Simulation summary

Formula  Space group  Case  Theory  Volume [Å³ per atom]  measured
half-Heusler SnAuSc  F-43m  -  DFT-r2SCAN  23  volume 22.04 Å³/atom (diffraction)
B2 ScRu  Pm-3m  -  DFT-r2SCAN  16  volume 16.43 Å³/atom (diffraction)
L11 CuNi  -  at 3 GPa  DFT-PBEsol  11  -
Cu  Im-3m  -  EAM (force field)  13  Cu (Fm-3m): volume 11.81 Å³/atom (diffraction)
dibismuth triselenide (Bi2Se3)  C2/c  -  PBE+D3(BJ)  28  Bi2Se3 (R-3m): volume 28.38 Å³/atom (diffraction)
NbVO4  Cmmm  at 8 GPa  PET-OMat-S (machine-learned potential)  11  -
MgMoO4  I41/amd  -  DFT-PBEsol  12  MgMoO4 (C2/m): volume 13.23 Å³/atom (293 K, diffraction)
LiLaPbP2  Pmmm  -2.25% biaxial strain in the (001) plane  vdW-DF-cx  21  -
Sn2NaAs2  R-3m  -1.2% uniaxial strain along [1-100]  PW91  27  unstrained Sn2NaAs2 (R-3m): volume 25.55 Å³/atom (diffraction)
AlGa2InAs4  Pm  -  DFT (LDA)  24  -
ZrMg14Ca  P-6m2  -  DFT-PBEsol  23  -
Fe7Nb6 mu phase  -  +1% biaxial strain in the (0001) plane  SevenNet-l3i5 (machine-learned potential)  14  -
ThPtSn  F-43m  -  SCAN  26  -
SrPbTi2O6  P4/mmm  -1% biaxial strain in the (001) plane  r2SCAN+rVV10  12  -
Ti2V2S7Se  Pm  -  PBE+D3(BJ)  18  -
Cd2LaGe2  P-3m1  -  DFT-PBEsol  24  -
titanium monosulphide (TiS)  P-6m2  -1% uniaxial strain along [0001]  DFT-PBEsol  14  unstrained TiS (R-3m): volume 14.86 Å³/atom (diffraction)
WAg  Cmmm  at 2.5 GPa  PET-OMAD-S (machine-learned potential)  16  -
orthorhombic molybdenum hemicarbide  -  -0.5% biaxial strain in the (001) plane  MACE-MPA-0 (machine-learned potential)  12  -
rock-salt MgSe  Fm-3m  -  DFT (LDA)  20  -
PdFe4  I4/mmm  -  DFT-PBE  13  -
AlInCu2O4  C2/m  -0.8% uniaxial strain along [010]  PET-MAD-S 1.6 (machine-learned potential)  12  -
In4O4SeS  P-6m2  -1% biaxial strain in the (0001) plane  DFT-PBEsol  15  -
Nb3TaC4  Cmmm  -  DFT-PBE  11  -
V4HfC3  P63/mmc  -1% uniaxial strain along [0001]  DFT-PBEsol  11  -
calcite-type manganous carbonate  -  +1% uniaxial strain along [11-20]  PET-OMat-S (machine-learned potential)  11  unstrained MnCO3 (R-3c): volume 10.29 Å³/atom (295 K, diffraction)
NbMoSe2S2  P3m1  P3m1 order with 10% unlike pairs  PBE+D3(BJ)  19  -
Ti2Co2O7  Fdd2  -  PBE+U  13  -
VTaN2  P-6m2  -1.2% biaxial strain in the (10-10) plane  PET-MAD-S 1.6 (machine-learned potential)  10  -
In4P3N  P-43m  -  MACE-MPA-0 (machine-learned potential)  23  -
Al2Sc2YN5  Immm  -  DFT-PBEsol  11  -
ReWTe4  P-6m2  at 1.5 GPa  rev-vdW-DF2  25  -